Calculated properties

ZnHoCsTe3 [Cmcm, No. 63]
functional: vdW-DF-cx
heat of formation: -1.10 eV/atom

CsTmZnTe3 [Cmcm]
functional: HSE06+D3
heat of formation: -1.27 eV/atom

zinc-blende indium monophosphide
functional: r²SCAN
heat of formation: -0.37 eV/atom
lab value: formation enthalpy -88.7 kJ/mol (298 K)

Sn3HgCs2S8 [P212121, No. 19]
functional: r²SCAN+rVV10, corrected for spin-orbit coupling
heat of formation: -0.75 eV/atom

kyawthuite (bismuth antimonate)
functional: LDA
heat of formation: -1.67 eV/atom

honeycomb lithium iridate
functional: LAK
heat of formation: -1.59 eV/atom

GaZr2 [I4/mcm, No. 140]
functional: r²SCANh
heat of formation: -0.55 eV/atom
lab value: formation enthalpy -160.2 kJ/mol, or -0.5535 eV/atom (powder, high-temperature direct synthesis calorimetry)

manganese(II) aluminate spinel [Fd-3m, No. 227]
functional: r²SCAN
heat of formation: -2.95 eV/atom
lab value: formation enthalpy -2100.4 kJ/mol (cubic, 298 K)

CeRhAs [Pnma]
functional: optB86b-vdW
heat of formation: -1.12 eV/atom

cadmium dichloride [R-3m, No. 166]
functional: PET-OMATPES (a learned potential that was trained on r²SCAN), at its own relaxed structure and not DFT's
heat of formation: -1.35 eV/atom
lab value: formation enthalpy -391.5 kJ/mol (C19, 298.15 K)

silver indium ditelluride [I-42d, No. 122]
functional: MS2
heat of formation: -0.22 eV/atom
lab value: formation enthalpy -115.1 kJ/mol (powder, 298 K, solid-state EMF at 420-489 K)

sphalerite zinc telluride
functional: HSEsol
heat of formation: -0.58 eV/atom
lab value: formation enthalpy -120.5 kJ/mol (zincblende, 298 K)

In2Li2GeSe6 [Cc, No. 9]
functional: r²SCANh
heat of formation: -0.87 eV/atom

zirconium(IV) silicate [I41/amd, No. 141]
functional: GGA-PBEsol
heat of formation: -3.23 eV/atom
lab value: formation enthalpy -2033.4 kJ/mol, or -3.5125 eV/atom (zircon)

Gd3Ga5O12 [Ia-3d]
functional: r²SCAN0
heat of formation: -2.82 eV/atom

cubic lanthanum sesquioxide
functional: optB88-vdW
heat of formation: -3.69 eV/atom
lab value: La2O3 (A-type, P-3m1): formation enthalpy -1793.7 kJ/mol (298 K)

Ag3CuS2 [I41/amd]
functional: r²SCANh
heat of formation: -0.17 eV/atom

spinel zinc gallium oxide [Fd-3m, No. 227]
functional: revPBE+D3
heat of formation: -1.74 eV/atom

strontium monoaluminate [P21, No. 4]
functional: GGA-PBE
heat of formation: -3.04 eV/atom
lab value: formation enthalpy -2338.9 kJ/mol, or -3.463 eV/atom (298 K)

gadolinium monoarsenide [Fm-3m, No. 225]
functional: r²SCANh
heat of formation: -1.78 eV/atom
lab value: formation enthalpy -74.4 kcal/mol (NaCl structure)

orpiment (arsenious sulfide) [P21/c, No. 14]
functional: GGA-PBE
remark: it relaxed far from the starting structure
heat of formation: -0.14 eV/atom
lab value: formation enthalpy -92 kJ/mol (with the value derived for the crystal, at 298 K, by fluorine combustion calorimetry)

CuLa3O2S3 [Pnma, No. 62]
functional: GGA-PBE
heat of formation: -2.41 eV/atom

YbAl2 [Fd-3m]
functional: HSE06, corrected for spin-orbit coupling
heat of formation: -0.38 eV/atom

NaVSi2O6 [C2/c]
functional: rev-vdW-DF2
heat of formation: -2.65 eV/atom

potassium trihydrogen selenite [Pbcn, No. 60]
functional: r²SCANh
heat of formation: -1.09 eV/atom
lab value: formation enthalpy -1329.1 kJ/mol (polycrystal, 298.15 K, solution calorimetry)

α-niobium hemicarbide [Pnma, No. 62]
functional: optB88-vdW
heat of formation: -0.53 eV/atom
lab value: Nb2C (phase not stated): formation enthalpy -0.6737 eV/atom (298 K)

monoclinic tungsten(IV) oxide
functional: GGA-PBEsol
heat of formation: -2.01 eV/atom
lab value: formation enthalpy -570 kJ/mol, or -1.97 eV/atom (298 K)

FeGeO6H6 [P1, No. 1]
functional: r²SCANh
heat of formation: -1.31 eV/atom

low-temperature germanium disulphide [Fdd2, No. 43]
functional: PET-OMATPES (a learned potential that was trained on r²SCAN), at its own relaxed structure and not DFT's
heat of formation: -0.40 eV/atom
lab value: GeS2 (P21/c): formation enthalpy -125 kJ/mol, or -0.431 eV per atom (at 298 K, by fluorine bomb calorimetry)

V2Ta Laves phase [Fd-3m, No. 227]
functional: GGA-PBE
heat of formation: -0.11 eV/atom

cubic Laves phase Ir2Gd
functional: BLYP
heat of formation: -0.89 eV/atom
lab value: formation enthalpy -210 kJ/mol (powder, direct synthesis calorimetry)

yellow-phase caesium tin iodide
functional: r²SCANh
heat of formation: -1.08 eV/atom